Task: estimate the HSE06 result for TiVN (space group P4/nmm).
Answer: elastic constant C33 485.9 GPa, elastic constant C44 145.4 GPa, Poisson's ratio (Hill average) 0.257, longitudinal speed of sound in a polycrystal 8.854 km/s, transverse speed of sound in a polycrystal 5.066 km/s and elastic Debye temperature 758.2 K

Q: What does MACE-MPA-0 (machine-learned potential) give for Hf2PdAl3 (space group R-3m)?
A: The volume is 17.2 Å³/atom.

Q: What does r2SCAN give for Ge3Si (space group R3m) (+2% biaxial strain in the (0001) plane)?
A: The lattice constant a is 4.045 Å, the lattice constant c is 19.30 Å, the density is 4.482 g/cm³, the mean distance to the nearest neighbour is 2.430 Å, the shortest distance from Si to its first shell of neighbours is 2.402 Å and the longest distance from Si to its first shell of neighbours is 2.454 Å.

Q: What does PET-OMat-S (machine-learned potential) give for HfRuCu4 (space group F-43m)?
A: The lowest optical phonon at the zone centre (negative if imaginary) is 112.1 cm⁻¹.

Task: estimate the HSE06 result for YScO3 (space group Imma).
Answer: formation energy -3.66 eV/atom

Q: What does r2SCAN give for MgSbTe2Br (space group C2/m) (remark: doubtful)?
A: The electron effective mass is 0.27 m_e.

Q: What does PBEsol give for RaSrO2 (space group R-3m)?
A: The mean electronic relative permittivity is 4.220, the long-wavelength refractive index (mean over directions) is 2.054 and the birefringence (extraordinary less ordinary index) is -0.006.

Task: estimate the PBEsol result for Y2ScAg3O6 (space group C2/m).
Answer: bulk modulus 123 GPa

Measurements on Ca2AuN (Cmcm) find a volume of 19.89 Å³/atom (diffraction).
Task: estimate the PBEsol result for Ca2AuN (space group R-3m).
Answer: volume 19.6 Å³/atom

Q: What does LDA give for WFeIrRh (space group I-4m2)?
A: The magnetic moment is 0.58 μB/atom.

Task: estimate the PBEsol result for Hf6C (space group P-31m).
Answer: formation energy -0.25 eV/atom

Q: What does HSE06 give for KInSTe (space group Cc)?
A: The calculated smallest direct gap is 2.510 eV.

Task: estimate the HSE06 result for M-type lutetium tantalate (space group C2/c) (-2.4% biaxial strain in the (001) plane).
Answer: calculated band gap 5.60 eV

Task: estimate the PET-MAD-S 1.6 (machine-learned potential) result for V3Cu2 (space group I4/mmm) (at 6 GPa).
Answer: lowest optical phonon at the zone centre (negative if imaginary) 153.8 cm⁻¹

Task: estimate the HSE06 result for L12 PtNi3 (remark: doubtful: the run may have ended in a false, metastable or unconverged electronic or spin state).
Answer: volume 12.7 Å³/atom

Task: estimate the optB88-vdW result for Sn5Ge2Si3 (space group Imm2) (remark: doubtful: it includes the strain energy of another functional's geometry).
Answer: formation energy 0.13 eV/atom